## Mn1 O3 Zn1 [R32, no. 155], +1.5% biaxial strain in the (0001) plane
PBEsol results
remark: doubtful
electron effective mass: 3.12 electron masses

## Mo2 S5 Se1 Ta1, free-standing 2D crystal
optB88-vdW results
density of states within about 0.2 eV of the Fermi level: 0.323 states/eV per atom

## Co1 Ni1 [P6₃/mmc, no. 194]
BLYP results
volume: 11 Å³ per atom

## low quartz (SiO₂)
r2SCANh results
calculated smallest direct gap: 7.686 eV
experiment: SiO2 (P42/mnm): optical gap = 8.75 eV (single crystal, 290 K, optical absorption threshold)

## Cd5 Se5 Te1 Zn1 [Cm, no. 8]
HSE06@PBE results
calculated band gap: 1.2 eV

## HgCd3S2Se2 [P3m1], +2% biaxial strain in the (0001) plane
r²SCAN results
calculated band gap: 0.6 eV

## Co1 Cu2 Ni2 [R-3m, no. 166]
r²SCAN results
magnetic moment: 0.6 μB per atom

## Ge1 O4 Si1 [P2₁/c, no. 14]
mBJ results
calculated band gap: 4.7 eV

## Hf1 N2 Ti1 [P-6m2, no. 187], -1% biaxial strain in the (10-10) plane
CHGNet 0.3.0 (machine-learned potential) results
volume: 11 Å³ per atom

## CoSi [Pnma]
RPBE results
density of states at the Fermi level: 0.624 states/eV per atom

## C1 N3 Ti8 [C222, no. 21], at 8 GPa
LDA results
density of states within about 0.4 eV of the Fermi level: 0.504 states/eV per atom

## Ga2 S4 Zn1 [P1, no. 1]
PBE0 results
remark: doubtful: it includes the strain energy of another functional's geometry
energy relative to the I-4 order: 22.09 meV/atom